Simulation summary

Formula, Symmetry, System, Functional, Average volume per atom [Å³/atom], measured
Ba4Zr3SnO12, P4/mmm, -, r2SCAN meta-GGA, 14.7, -
Li2CuAlN2, Pmn21, -, revPBE, 9.9, -
Sn2CGe, P-4m2, at 3 GPa, r2SCAN meta-GGA, 21.1, -
SrPbSe2, R-3m, -, GGA-PBE, 30.8, -
RbAuSe, Cmcm, -, MACE-MPA-0 (machine-learned potential), 34.9, volume 31.76 Å³/atom (diffraction)
RbW2O6, Fd-3m, ε_biax = -1.6% in the (001) plane, DFT-LDA, 14.6, -
ordered WS0.75Se1.25, Cm, ordered Cm structure with 45% unlike-atom pairs, GFN1-xTB (tight binding), 18.1, -
Si2CGe, R3m, -, GGA-PBEsol, 16.0, -